DFT results

formula & space group & theory & result & expt. \\
\hline
tetragonal InSc2N3 & I-4m2 & PBEsol & ρ 4.667 g/cm3; average nearest-neighbor distance 2.104 Å; cell length a 3.481 Å; c lattice constant 14.49 Å; Sc-site bond length averaged over the 4 nearest neighbours 2.096 Å & - \\
orthorhombic Sr3Ga2SnPb & Imm2 & r2SCAN & ρ 5.500 g/cm3; average nearest-neighbor distance 2.957 Å; cell length a 4.501 Å; b 4.948 Å; c lattice constant 19.75 Å; Pb-site bond length averaged over the 2 nearest neighbours 2.775 Å & - \\
gamma-germanium nitride & Fd-3m & r2SCAN & ρ 6.542 g/cm3; average nearest-neighbor distance 1.923 Å; cell length a 8.224 Å; shortest Ge nearest-neighbor distance 1.896 Å & density = 6.57 g/cm³ (γ, spinel), a = 8.213 Å (powder, X-ray diffraction) \\
tetragonal Ag2ZnGeTe4 & I-42m & r2SCAN & ρ 5.858 g/cm3; average nearest-neighbor distance 2.674 Å; cell length a 6.149 Å; c lattice constant 12.96 Å; Ag-site bond length averaged over the 4 nearest neighbours 2.760 Å & - \\